NiFe (space group P4mm, #99) by DFT (PBEsol) (remark: doubtful: it includes the strain energy of another functional's geometry) → formation energy from the elements -0.02 eV per atom
Co3Cu3Sb2 (space group P4mm, #99) by PET-OMat-S (machine-learned potential) → formation energy from the elements 0.12 eV per atom
potarite (PdHg) by r2SCAN meta-GGA → formation energy from the elements -0.20 eV per atom [expt.: formation enthalpy = -11.3 kcal/mol]
CaCdZn6S8 (space group P-42m) by SevenNet-0 (machine-learned potential) (remark: without LO-TO splitting) → highest phonon wavenumber at q = 0 (without LO–TO splitting) 314 cm-1
NiHfF6 (space group Fm-3m, #225) by DFT (PBE) → lowest optical-branch frequency at the BZ center (negative for an imaginary mode) -25.01 cm-1
YBi2O4Cl (space group P4/mmm, #123) by revTPSS → volume 16.6 Å3/atom [expt.: volume = 16.46 Å³/atom (diffraction)]
zinc telluride (ZnTe) (space group P6_3mc, #186), +1.5% uniaxial deformation along [11-20] by Stillinger-Weber (force field) → volume 28.5 Å3/atom [expt.: unstrained ZnTe (F-43m): volume = 28.22 Å³/atom (diffraction)]
monoclinic gallium(III) sulfide (space group Cc, #9) by DFT-LDA → electron effective mass 0.21 m0
Fe3NiB2 (space group Fmm2, #42), -3% uniaxial deformation along [001] by DFT (PBEsol) → magnetization M 0.95 Bohr magnetons per atom
cadmium chloride (CdCl2), atomically thin sheet by revPBE+D3(BJ) → electron affinity 3.88 eV
Bi6TeSe5 (space group P3m1, #156) by B3LYP → theoretical band gap Eg 0.47 eV
Dy3FeGe2 (space group Pnma) by DFT (PBE) → lattice parameter a 11.55 Å, lattice parameter b 4.145 Å, unit cell dimension c 11.17 Å